Simulation summary

* LuNb11O29 (P1): HSE calculated band gap 3.49 eV
* Al4Ge3O12 (C2/m): HSE calculated band gap 4.84 eV
* orthorhombic perovskite lanthanum manganese oxide: HSE calculated band gap 2.69 eV; vs experimental value: band gap = 1.1 eV (approximate value)
* KBaScWO6 (F-43m): r²SCAN calculated band gap 2.72 eV
* ferric tellurite (Pnma): HSE calculated band gap 3.07 eV
* Rb2Zn2HfS5 (Cmcm): DD-r²SCANH with spin-orbit coupling calculated band gap 2.46 eV
* plumbous oxide (Aem2): G0W0 with spin-orbit coupling calculated band gap 2.90 eV; vs experimental value: PbO (litharge (α, tetragonal), P4/nmm): band gap = 1.9 eV
* orthorhombic trizirconium tetranitride: DD-r²SCANH with spin-orbit coupling calculated band gap 0.63 eV; vs experimental value: band gap = 1.8 eV (optical absorption)
* Hf4TeO10 (P-1): r²SCAN calculated band gap 3.53 eV
* rhombohedral lanthanum aluminium oxide (R-3c): DD-RSH-CAM with spin-orbit coupling calculated band gap 6.34 eV; vs experimental value: band gap = 5.6 eV (single crystal, optical measurement)
* lithium magnesium orthophosphate (R3): HSE calculated band gap 7.01 eV
* Rb2ZnSiSe4 (I-42m): HSE calculated band gap 3.45 eV
* PbS3 (P-421m): HSE calculated band gap 1.12 eV
* ZnGa7Al7PbAs16 (C2): HSE calculated band gap 1.21 eV
* CaHgSn (P63mc): r²SCAN calculated band gap 0.00 eV
* HgInPSe (R3m): HSE calculated band gap 0.64 eV
* Be2GeSiAs4 (C2): HSE calculated band gap 1.53 eV
* GdIn31O48 (R-3): HSE calculated band gap 2.64 eV
* KGaPo2 (I4/mcm): HSE calculated band gap 0.93 eV
* hexagonal lanthanum sesquioxide: HSE calculated band gap 5.28 eV; vs experimental value: band gap = 5.4 eV
* W2Mo2Si8H (Cmm2), spin polarisation off: r²SCAN calculated band gap 0.00 eV
* Sr3Lu4O9 (R32): r²SCAN calculated band gap 3.52 eV
* Ag4TiSnS6 (P3): HSE calculated band gap 0.85 eV
* Ca2MgZnAs2Se (R3m), start: r²SCAN: GW (G0W0@r²SCAN) calculated band gap 2.25 eV
* ordered As2Te0.5Se2.5 (Cm): HSE calculated band gap 0.98 eV; vs experimental value: As2Te0.5Se2.5 (alloy, amorphous): optical gap = 1.13 eV (298 K, photon energy where absorption coefficient is about 8 cm-1, optical transmission)
* BiCuCl4 (P2_1/c): HSE calculated band gap 3.18 eV
* HgZn2SiS5 (P1): HSE calculated band gap 3.10 eV
* MgS5Br4 (P1): r²SCAN+rVV10 calculated band gap 1.86 eV
* Al2O2(CN2) (Cmc2_1): HSE calculated band gap 5.04 eV
* bixbyite-type bismuth sesquioxide: HSE calculated band gap 2.72 eV; vs experimental value: Bi2O3 (phase not stated): band gap = 2.8 eV (300 K, direct)
* molybdenum(IV) telluride (P6_3/mmc): HSE06+D3 calculated band gap 1.10 eV; vs experimental value: band gap = 0.88 eV (2H, 300 K, infrared measurement at ambient conditions)
* Bi2Hf35Sn11O96 (P2): r²SCAN calculated band gap 1.10 eV